## Ca3TaO6 in C2/m, +1.5% biaxial strain in the (100) plane
AM05 results
D(E) averaged from about 0.2 eV below to about 0.2 eV above EF: 0.926 states/eV per atom
E_strain: 3.661 meV/atom
average of the two in-plane principal stresses (tension taken as positive): 2.983 GPa

## C10H12N2 in P21/c, at 1.5 GPa
r2SCAN+D3(BJ) results
cell volume per atom: 7.7 Å³ per atom
measured: C10H12N2 (P21/c) at ambient pressure: volume = 9.28 Å³/atom (298 K, diffraction)

## V₃Mn₂Al intermetallic in P4/mmm
hybrid DFT (HSE06) results
cell volume per atom: 12.3 Å³ per atom

## C₁₂H₂₄N₂Te₂ in P1̄
HSE06+D3 results
calculated minimum vertical band gap: 1.761 eV

## ordered Cs₀.₂₅Rb₀.₇₅GdS₂ in R3̄m
DFT (PBEsol) results
harmonic mean of the directional hole effective masses: 0.492 m_0
VRH shear modulus G: 26.51 GPa
VRH Young's modulus: 66.34 GPa
elastic constant C11: 84.10 GPa
elastic constant C12: 23.65 GPa
elastic constant C13: 26.03 GPa

## CH₃Cl₃Sn in Pnma, at p = 3 GPa
r2SCAN+D3(BJ) results
remark: doubtful
harmonic mean of the directional hole effective masses: 1.182 m_0

## sodium vanadium telluride (Na₃VTe₄) in R3m
DFT (r2SCAN) results
bulk modulus B0: 19 GPa

## carbon dioxide in P4₂/mnm, at p = 4 GPa
CHGNet 0.3.0+D3(BJ) (machine-learned potential) results
remark: doubtful: it relaxed to a cell whose proportions differ from the given one's by over 8%; without LO-TO splitting
maximum zone-center phonon frequency (no LO-TO splitting): 2363 cm^-1
measured: CO2 (alpha-CO2 (cubic), Pa-3): highest zone-centre phonon = 2344 cm⁻¹ (film, 65 K, infrared transmission spectroscopy)

## α-tantalum hemicarbide
PET-MAD-S 1.6 (machine-learned potential) results
elastic constant C44: 100.5 GPa
VRH Poisson's ratio: 0.285
speed of sound (longitudinal, polycrystalline): 5.245 km s⁻¹
vt (polycrystal): 2.874 km s⁻¹
θD from the mean sound velocity: 397.5 K

## C5H4N2O2 in P21/m
r2SCAN+D3(BJ) results
remark: doubtful
harmonic mean of the directional hole effective masses: 7.942 m_0

## lutetium bismuthide in Pm3̄m
SCAN results
E_form: -0.53 eV per atom

## Pd₃Ni₃GeSi₅ in P4mm, -3.6% [110] uniaxial strain
SevenNet-l3i5 (machine-learned potential) results
remark: doubtful: it relaxed to a cell whose proportions differ from the given one's by over 8%
cell volume per atom: 13.0 Å³ per atom

## LuPo in R-3m
DFT (PBEsol) results
elastic constant C33: 69.81 GPa
elastic constant C44: 41.30 GPa
highest Γ-point phonon frequency of the simulation cell: 127.8 cm^-1
VRH Poisson's ratio: 0.311
speed of sound (longitudinal, polycrystalline): 2.856 km s⁻¹
vt (polycrystal): 1.496 km s⁻¹

## BaGe₃O₄ in P6̄2c
DFT (r2SCAN) results
E_form: -1.84 eV per atom

## In2Ga3Al2P7 in R3m
DFT (r2SCAN) results
E_form: -0.51 eV per atom

## TaV₃Ir₂Co₄ intermetallic in Pmc2₁
SevenNet-0 (machine-learned potential) results
E_form: -0.24 eV per atom

## CH₃F₂NOS in P1̄
rVV10 results
lowest q = 0 optical phonon frequency ν_opt (minus sign if imaginary): 37.38 cm^-1

## C₄HAs₅ in P2₁/c
optPBE-vdW results
CBM effective mass: 1.10 m_0

## high-temperature hexagonal barium aluminate, +1.2% [0001] uniaxial strain
B3PW91 results
calculated minimum vertical band gap: 6.134 eV
measured: unstrained BaAl2O4 (P63): band gap = 5.8 eV (approximate)

## ZnTeSe₂ in C2/m
rev-vdW-DF2 results
E_form: -0.21 eV per atom

## NaBeAs in P63/mmc, -2% biaxial strain in the (10-10) plane
mBJ results
calculated minimum vertical band gap: 2.707 eV

## zirconium monosulfide in P4/nmm
DFT (PBEsol) results
D(E) averaged from about 0.2 eV below to about 0.2 eV above EF: 0.590 states/eV per atom
average band velocity magnitude at EF: 5.669 10⁵ m/s

## C₅H₉NO₆S in P1̄, +3% [001] uniaxial strain
HSE06+D3 results
remark: doubtful
harmonic mean of the directional hole effective masses: 8.540 m_0

## A15 V3Si in Pm-3n, +0.75% uniaxial strain along [111]
DFT-LDA results
D(E) averaged from about 0.2 eV below to about 0.2 eV above EF: 1.534 states/eV per atom